First-principles data

AlF3 (aluminum trifluoride) (space group Pm-3m), -2% isotropic strain within the (001) plane | r²SCAN | volume: 11.2 Å3/atom [experimental value: unstrained AlF3 (R-3c): volume 10.90 Å³/atom (diffraction)]
In2SSe2 (space group P-3m1), -2% biaxial strain in the (0001) plane | PET-OMat-S+D3(BJ) (machine-learned potential) | E(ε) − E(0): 7.540 meV/atom | direction-averaged in-plane stress σip (positive for tension): -2.672 GPa